{"formula": "lanthanum orthoantimonate (LaSbO₄)", "sg": "No. 60", "case": "(100) slab, 8.1-Å-thick slab", "xc": "DFT (PBEsol)", "ionization potential [eV]": 6.70}
{"formula": "β-tungsten diphosphide", "case": "(010) slab, 22.3-Å-thick slab", "xc": "DFT-LDA", "remark": "doubtful: it includes the strain energy of another functional's geometry", "surface energy [J/m²]": 1.83}
{"formula": "indium bismuthide (InBi)", "case": "(100) slab, approximately 10 Å thick, with As on the outermost Bi sites", "xc": "DFT (PBE)", "mean distance to the nearest neighbour [Å]": 2.856, "height between the outermost atoms [Å]": 7.048, "distance from a replaced site to the nearest atom of the rest of the film [Å]": 2.754}
{"formula": "GeSb₂SeTe₃", "case": "Te_Se (q = 0) in a sheet, supercell of 28 atoms", "xc": "DFT-LDA", "remark": "doubtful", "ionization potential [eV]": 4.57}
{"formula": "Ca₃Rh₄Sn₁₃", "sg": "No. 223", "xc": "r2SCAN meta-GGA", "density of states within about 0.4 eV of the Fermi level [states/eV per atom]": 0.376}
{"formula": "Ge₃Si₃N₈", "sg": "No. 5", "xc": "DFT (PBE)", "remark": "doubtful", "energy of formation [eV per atom]": -0.42}
{"formula": "InGaBi₂", "sg": "No. 115", "xc": "DFT-LDA", "density of states within about 0.4 eV of the Fermi level [states/eV per atom]": 0.345}
{"formula": "rhombohedral GeSe", "sg": "R3m", "case": "sheet, 3 layers", "xc": "DFT-LDA", "remark": "doubtful", "work function [eV]": 5.01, "measured": "GeSe (Pnma): work function 5.27 eV (photoemission)"}